Calculated properties

formula; symmetry; case; method; calculated band gap Eg [eV]; observed
rhombohedral ordered Mg0.4Cd0.6S; R-3m; -2% (10-10) biaxial strain; HSE06; 2.02; -
BaScSiF; P4/nmm; +1.5% biaxial strain in the (100) plane, other dimensions held; HSE06; 1.36; -
rhombohedral sodium lithium silver carbide (NaLi2Ag3C6); R32; -; PBEsol; 1.51; -
rhombohedral strontium magnesium telluride (SrMgTe2); R-3m; -; MGGAC; 2.66; -
orthorhombic ordered In0.4Al0.6As0.6P0.4; Imm2; at p = 2 GPa; r²SCANh; 2.06; -
trigonal NaScS2O8; P-3m1; -; HSE06; 6.06; -
CuGaSTe; I212121; -; HSE06; 1.34; -
orthorhombic strontium magnesium arsenide (Sr2MgAs2); Cmc21; -; AK13; 2.26; -
monoclinic ordered Sn0.25Si0.125Ge0.625; Cm; +1% (001) biaxial strain; HSE06; 0.37; -
antifluorite Ca2Sn; -; uniaxial [001] strain of -2%; r²SCAN+D3(BJ); 0.82; unstrained Ca2Sn (PbCl2 type, Pnma): band gap = 0.9 eV
hexagonal potassium thallium germanide (KTlGe); P-6m2; -; r²SCAN+rVV10; 0.00; -
Ba4Se3Te; I4/mmm; -0.5% uniaxial strain along [110]; HSE06; 2.63; -
triclinic calcium hafnium selenide (CaHfSe3); P-1; -; DD-r²SCANH; 1.29; -
orthorhombic indium tantalum oxide (InTaO4); Cmmm; +4.5% [010]/[100] shear strain; HLE17; 2.71; -
trigonal rubidium tin hydride (Rb2SnH6); P-3m1; -; HSE06; 2.11; -
monoclinic ScPO4; P21/c; -; MGGAC; 4.02; ScPO4 (I41/amd): optical gap = 7.0 eV (single crystal, excitonic)
monoclinic GaAl2N2P; Cm; -; HSE06; 0.94; -
cubic intermetallic SrNbOsGa; F-43m; -; HSE06; 0.86; -
orthorhombic ordered Mg0.75Cd0.25O; Cmmm; at p = 15 GPa; LDA; 2.69; -
hexagonal titanium cobalt germanide (TiCoGe); P-62m; uniaxial [11-20] strain of -1.2%; LDA; 0.00; -
monoclinic ordered K2PbSTe0.5Se0.5; Pm; -; HSE06; 1.71; -
γ-CuBr; -; -; QSGW; 3.34; band gap = 3.07 eV (1.6 K)
cinnabar-type CdTe; P3121; +1% strain along the [1-100] axis, no transverse cell relaxation; DD-RSH-CAM; 0.95; unstrained CdTe (zincblende, F-43m): band gap = 1.49 eV (298 K, direct)
cubic strontium indium tantalum oxide (Sr2InTaO6); Fm-3m; using the Sr2FeTaO6 cell parameters; WC; 4.57; unstrained Sr2InTaO6 (P21/c): band gap = 3.84 eV (powder, diffuse reflectance)
D03 Mn3Si; -; -; HISS; 0.00; band gap = 0 eV (a metal, no gap)
LN-type ZnSnO3; -; -; PBE0-1/3; 4.68; band gap = 3.4 eV
tetragonal intermetallic HfMoGa; I4mm; -; HSE12s+SOC; 0.00; -
orthorhombic MgB2C2; Pnnm; at p = 5 GPa; PBEsol; 1.01; -
Heusler ScCu2In; -; -2% (001) biaxial strain; HSE06; 0.00; -
tetragonal copper titanium sulfide (Cu4TiS4); I-42m; -; HSE06; 2.43; -
trigonal tin oxide (SnO2); P-3m1; -; HSE06+D3(BJ); 3.79; SnO2 (rutile, P42/mnm): band gap = 3.5 eV
orthorhombic magnesium rhodium boride (MgRh3B); Amm2; -; HSE06; 0.00; -